DFT results

compound & symmetry & case & lab value & theory & remark & volume [Å³/atom] \\
\hline
In2TeS & Fmmm & +1% biaxial strain in the (001) plane & - & rSCAN & - & 30.6 \\
Pb$_{2}$SrTi$_{3}$O$_{9}$ & Amm2, No. 38 & - & - & SevenNet-0 (machine-learned potential) & - & 12.7 \\
MgGeNAs & P3m1, No. 156 & - & - & r²SCAN & - & 17.9 \\
titanium mononitride (TiN) & - & (001) biaxial strain, ε = -1.5% & unstrained TiN (Fm-3m): volume 9.51 Å³/atom (diffraction) & GFN1-xTB (tight binding) & - & 9.0 \\
Zn$_{6}$SSe$_{3}$Te$_{2}$ & P3m1, No. 156 & pressure: 1.5 GPa & - & PET-OMat-S (machine-learned potential) & - & 24.3 \\
ordered KCl$_{0.75}$Br$_{0.25}$ & R$\bar{3}$m, No. 166 & - & - & PBE+D3 & - & 34.0 \\
magnesium iodide (MgI$_{2}$) & R$\bar{3}$m, No. 166 & (0001) biaxial strain, ε = -1.6% & unstrained MgI2 (P-3m1): volume 34.18 Å³/atom (150 K, diffraction) & vdW-DF & - & 36.0 \\
silver tantalate (AgTaO$_{3}$) & R$\bar{3}$c, No. 167 & uniaxial strain ∥ [0001]: -0.75% & unstrained AgTaO3 (R3c): volume 12.10 Å³/atom (diffraction) & PET-MAD-S 1.6 (machine-learned potential) & - & 12.0 \\
Li$_{2}$CoOF$_{2}$ & P4/nmm, No. 129 & - & - & PBE+U & - & 9.1 \\
AuTeI & P2$_{1}$/c, No. 14 & (010) biaxial strain, ε = +1.5% & unstrained AuTeI (P21/c): volume 32.36 Å³/atom (diffraction) & SevenNet-l3i5+D3(BJ) (machine-learned potential) & doubtful: it relaxed to a cell whose proportions differ from the given one's by over 8% & 30.3 \\
PtPd$_{2}$Co$_{3}$Si$_{3}$ & Amm2, No. 38 & - & - & GGA-PBEsol & - & 12.4 \\
NaLaHf$_{2}$O$_{6}$ & I$\bar{4}$2m, No. 121 & - & - & MACE-MPA-0 (machine-learned potential) & - & 13.5 \\
ordered Ta$_{0.4}$Nb$_{0.6}$N & C2/m, No. 12 & pressure: 8 GPa & - & GGA-PBEsol & - & 10.3 \\
vacancy-ordered double perovskite rubidium hexachloropalladate & - & - & volume 27.69 Å³/atom (diffraction) & GGA-PBE & - & 29.3 \\
1T-HfSe2 & P-3m1 & - & - & rev-vdW-DF2 & - & 25.2 \\
PdPt5 & P-6m2 & - & - & GGA-PBE & - & 15.7 \\